Calculated properties

Li3Al2 (R-3m, No. 166) was studied in revPBE+D3, where its cell length a equals 4.312 Å and its c equals 13.521 Å. Experimentally, Li3Al2 (R-3m) has a = 4.508, c = 14.259 Å.